Simulation summary

With HSE06, we obtain for NaAlZr$_{2}$N$_{4}$ [Cmcm] a calculated least direct gap of 2.24 eV and a calculated band gap with spin-orbit coupling of 2.01 eV.
Calculations on Mn$_{2}$Co [I4/mmm] with r2SCAN yield a spin polarisation of the current, negative for the minority spin of 0.00 %, a lowest plasma frequency of any direction of 0.77 eV, a highest plasma frequency of any direction of 1.32 eV, a resistivity times mean free path of 97.0 10⁻¹⁶ Ω m², a resistivity times mean free path, along the best axis of 82.3 10⁻¹⁶ Ω m² and a resistivity times mean free path, along the worst axis of 150.7 10⁻¹⁶ Ω m².
Calculations on NaSnP [R3m] with HSE06 yield a calculated band gap of 0.98 eV. When NaSnP (P63mc) is measured, the band gap is 0.95 eV (powder, diffuse reflectance).
Calculations on HfTaB$_{2}$C [R-3m] with r2SCAN yield an energy of formation of -0.90 eV per atom.
With r2SCAN, we obtain for CsPrO2 [P63/mmc] a volume of 20.7 Å³ per atom.
Calculations on LiZnAsO$_{4}$ [I-4] with r2SCAN yield a density of 3.91 g/cm³, an energy above competing phases of 31 meV/atom and a cohesive energy of 4.17 eV/atom.
Calculations on LiSrCaMg$_{2}$AlN$_{4}$ [P2$_{1}$/m] with r2SCAN yield a density of 3.43 g/cm³ and a cohesive energy of 4.20 eV/atom.
With the study of adsorption in HSE06+D4 (starting from r2SCAN's structures), we obtain for a (11-20)-oriented surface of LiCa$_{3}$CoO$_{6}$ [R-3c] an adsorption energy of H by HSE06+D4 of -2.61 eV.
Calculations on Y5Pd3 [P63/mcm] with r2SCAN yield an energy of formation of -0.67 eV per atom.
With r2SCAN+U+rVV10, we obtain for a (110)-oriented surface of betaII-Li$_{3}$VO$_{4}$ a surface energy of 0.65 J/m².
Calculations on a (13-4)-oriented surface of HfMo$_{7}$N$_{12}$ [Cm] with r2SCAN yield a surface energy of 1.82 J/m².
Calculations on a (20-21)-oriented surface of MgZrRh$_{2}$ [P6$_{3}$/mmc] with r2SCAN yield a surface energy of 1.68 J/m².
Calculations on ScAl3N4 [Cm] with r2SCAN yield a volume of 11.3 Å³ per atom.
Calculations on Zr$_{4}$Sb$_{3}$ [I-43d] with r2SCAN+rVV10 yield a mean energy of a set of vacancies of 1.31 eV.
Calculations on NaTi$_{2}$Ta$_{2}$N$_{5}$ [C2/m] with PBEsol yield a net moment of 0.00 μB per atom.
Calculations on Ba8Bi8AtCl39 [P2] with r2SCAN yield a holes' distance to the next band at their edge of 0.19 eV, a holes' least distance to the next band, among the states near their edge of 0.13 eV and a distance from the holes' edge to the other spin's of 0.00 eV.
Calculations on Zr$_{3}$Co$_{11}$Cd$_{2}$B$_{2}$ [R-3m] with r2SCAN yield a net moment of 0.00 μB per atom.
With r2SCAN+rVV10, we obtain for Os2SbP7 [P1] a calculated band gap of 0.60 eV.
With PBEsol, we obtain for Sc$_{7}$In$_{3}$S$_{12}$ [P-1] an energy of formation of -1.63 eV per atom.
With HSE06 with spin-orbit coupling where it matters, over all directions, we obtain for InGaO3 [Pnma] a mean electron mass of 0.26 electron masses.
With r2SCAN, we obtain for Ti$_{2}$BO [P-6m2] an energy of formation of -1.81 eV per atom.
With r2SCAN, we obtain for Mn2B [Cmcm] a bulk modulus of 129 GPa.
Calculations on Mg$_{3}$Ga$_{3}$N$_{5}$ [P2/m] with derived from HSE06, and from the study of doping limits (r2SCAN, against HSE06's band edges) yield a span between the two doping limits of 0.23 eV.
With r2SCAN, we obtain for La7PmBi7IO32 [P2] a density of 7.54 g/cm³ and an energy above competing phases of 49 meV/atom.